With LDA, we obtain for ordered Ca2Al1.5Ga0.5O5 (#12) (remark: doubtful: it includes the strain energy of another functional's geometry) an alloy formation enthalpy from the Fmmm parent compounds Ca2Al2O5 and Ca2Ga2O5 of 10.68 meV/atom.
With HSE06, we obtain for BaLaAgS3 (#63) (-1.5% axial strain in the [001] direction) a lattice parameter a of 4.258 angstrom, a lattice parameter b of 13.86 angstrom, a c of 10.64 angstrom, a theoretical density of 5.081 g/cm3, a mean nearest-neighbor separation of 2.697 angstrom and a minimum first-shell distance around S of 2.521 angstrom.
With DD-r2SCANH, we obtain for ZnHfF6 (#225) a calculated minimum direct band gap of 12.68 eV.
Calculations on CsKPbF6 (P3m1) (-2% biaxial strain in the (0001) plane) with r²SCAN yield a lattice parameter a of 6.136 angstrom, a c of 4.935 angstrom, a theoretical density of 5.090 g/cm3, a mean nearest-neighbor separation of 2.259 angstrom, a minimum first-shell distance around F of 2.072 angstrom and a largest F–ligand distance in the first coordination shell of 2.080 angstrom.
Calculations on SrPbTi2SnO8 (Cm) with HSE06 yield a calculated energy gap of 3.57 eV.
With AM05, we obtain for ZrNi3Si2 (#191) (remark: doubtful) a formation energy of -0.77 eV per atom.
Experiment gives unstrained Ni2B (I4/mcm) a band gap of 0 eV (metallic, no gap). Calculations on Ni2B (P63/mmc) (on the lattice of Pt2B) with r²SCAN yield a calculated energy gap of 0.00 eV.
With r²SCAN, we obtain for ordered Mg0.5Cd0.5O (#166) ((0001) biaxial strain, ε = +2.4%) a volume per atom of 11.6 Å3/atom.
With SCAN, we obtain for NaSrSb (#216) a formation energy of -0.90 eV per atom.
When unstrained AlSb (F-43m) is measured, the highest zone-centre phonon is 319 cm⁻¹ (infrared reststrahlen reflectivity). Calculations on zinc-blende aluminium antimonide ((001) biaxial strain, ε = -1.2%) with PET-MAD-S 1.6 (machine-learned potential) (remark: without LO-TO splitting) yield a highest phonon wavenumber at q = 0 (without LO–TO splitting) of 309 cm-1.
With r2SCAN+D3(BJ), we obtain for CdI2-type hafnium(IV) selenide (+0.5% axial strain in the [0001] direction) a strain energy per atom of 0.028 meV/atom and a tension-positive uniaxial stress of 0.177 GPa.
With r²SCAN, we obtain for Y2ScAlO6 (#148) (cell parameters taken from La2ScAlO6) (remark: doubtful: two programs disagree under PBEsol) a calculated energy gap of 4.93 eV.
Calculations on ZrAuBr6 (P-1) with rVV10 (remark: without LO-TO splitting) yield a highest phonon wavenumber at q = 0 (without LO–TO splitting) of 228 cm-1.
Calculations on Mg5Zn2O7 (#139) with PET-MAD-S 1.6+D3(BJ) (machine-learned potential) yield a volume per atom of 9.3 Å3/atom.
Calculations on Hf2Ta3Pt (#166) with r²SCAN yield a volume per atom of 19.1 Å3/atom.
Calculations on PbSnSTe (#10) with r²SCAN yield a formation energy of -0.44 eV per atom.